[LDA] Pd [No. 225]: volume per atom = 14 Å^3/atom [lab value: volume 14.75 Å³/atom (diffraction)]
[PET-OMAD-S (machine-learned potential)] Mg2Cd2S3Se [Cmmm], +2% biaxial strain in the (010) plane: volume per atom = 20 Å^3/atom
[PET-OMat-S (machine-learned potential)] Au2In [No. 194]: volume per atom = 20 Å^3/atom
[CHGNet 0.3.0 (machine-learned potential)] CuPt-ordered GaAlAs2, +3% uniaxial strain parallel to [0001]: volume per atom = 24 Å^3/atom
[CHGNet 0.3.0 (machine-learned potential)] TiCoAl2 [Fm-3m], at 4.5 GPa: volume per atom = 13 Å^3/atom
[MACE-MPA-0+D3(BJ) (machine-learned potential)] Sr2HfSnO6 [P4/mmm]: volume per atom = 14 Å^3/atom
[WC] GeZrO4 [No. 65], -1% uniaxial strain parallel to [010]: volume per atom = 11 Å^3/atom [lab value: unstrained GeZrO4 (I41/a): volume 10.41 Å³/atom (diffraction)]
[PBE] Mg2ZrSiO6 [No. 146]: volume per atom = 10 Å^3/atom
[PBEsol] InGaAlP3 [P3m1], +1% biaxial strain in the (10-10) plane: volume per atom = 22 Å^3/atom
[PET-OMAD-S (machine-learned potential)] Cu3Te2 [No. 99]: volume per atom = 19 Å^3/atom
[PBE] Li2MgMn3O8 [R-3m], -0.8% biaxial strain in the (0001) plane: volume per atom = 10 Å^3/atom
[PET-MAD-S 1.6 (machine-learned potential)] Cd2SeTe [No. 156], ε_biax = +1.5% in the (0001) plane: volume per atom = 33 Å^3/atom
[PBEsol] GaSc3O6 [No. 146], ε_biax = +1% in the (0001) plane: volume per atom = 11 Å^3/atom
[PET-OMat-S (machine-learned potential)] ZrTi3O8 [C222]: volume per atom = 12 Å^3/atom
[PBE+D3(BJ)] WMoS3Se [No. 8]: volume per atom = 18 Å^3/atom
[PBEsol] Sn2Pb3Ge5 [No. 119]: volume per atom = 30 Å^3/atom
[BLYP+D3] chalcopyrite ZnSnSb2, +1.6% uniaxial strain parallel to [001]: volume per atom = 33 Å^3/atom
[r2SCAN] RuCuAl12 [No. 38], 5 GPa: volume per atom = 15 Å^3/atom
[PBEsol] Ba2ZrSnO6 [P4/mmm], P4/mmm order with 67% unlike pairs: volume per atom = 14 Å^3/atom
[LDA] Ga2PBr [No. 160]: volume per atom = 25 Å^3/atom
[MACE-MPA-0 (machine-learned potential)] SrSi2 [No. 139]: volume per atom = 28 Å^3/atom [lab value: SrSi2 (P4332): volume 23.26 Å³/atom (diffraction)]
[SevenNet-l3i5 (machine-learned potential)] cubic perovskite YAlO3 [Pm-3m], at 2.5 GPa: volume per atom = 10 Å^3/atom [lab value: YAlO3 (P63/mmc) at ambient pressure: volume 12.34 Å³/atom (diffraction)]
[r2SCAN] TiSnS4 [No. 82], +3% uniaxial strain parallel to [001]: volume per atom = 27 Å^3/atom
[PBE+D3(BJ)] 4H-SnS2 [P63mc]: volume per atom = 23 Å^3/atom